DFT results

La2CuSbS5 in Ima2, orthorhombic; r²SCAN; calculated direct gap E_g,dir 1.842 eV [measured: band gap 2.06 eV]
MgCu2SiSeTe3 in Cm, monoclinic, +2.25% (001) biaxial strain, out-of-plane dimension fixed; PET-MAD-S 1.6 (machine-learned potential) (remark: without LO-TO splitting); ω_max(Γ) 349 cm-1
Nb2CSi in P63/mmc, hexagonal; HSE12; bulk elastic modulus 234 GPa
IrGe in Pnma, orthorhombic; HSE; volume per atom 15 Å³ per atom [measured: volume 15.37 Å³/atom (diffraction)]
MnRuNiAl in F-43m, cubic; SevenNet-0 (machine-learned potential); lowest optical phonon frequency at Γ (imaginary shown as negative) 127.9 cm-1
Cd3Hg3SeTe5 in Pmm2, orthorhombic; r²SCAN+D4 (remark: doubtful: the gap is so narrow that the bands may be inverted); hole conductivity effective mass (directional harmonic mean) 0.071 mₑ
In4PSb3 in P3m1; r²SCAN; volume per atom 33 Å³ per atom
Lu2NiZn in Amm2; SevenNet-l3i5 (machine-learned potential); bulk elastic modulus 67 GPa
SrSe3 in Pc, monoclinic; MS-PBEl (remark: doubtful); m_e* 0.38 mₑ
GdSiO in C2/m, +1% uniaxial strain along [11-20]; r²SCAN; magnetic moment 0.0 μB per atom
IrNi in Pmmn, orthorhombic; LDA; electronic density of states near the Fermi level (within about 0.2 eV) 1.219 states/eV per atom; mean magnitude of the group velocity on the Fermi surface 2.884 10⁵ m/s
PbHgSTe in Pmm2, orthorhombic; PBEsol+D3(BJ); hole conductivity effective mass (directional harmonic mean) 0.788 mₑ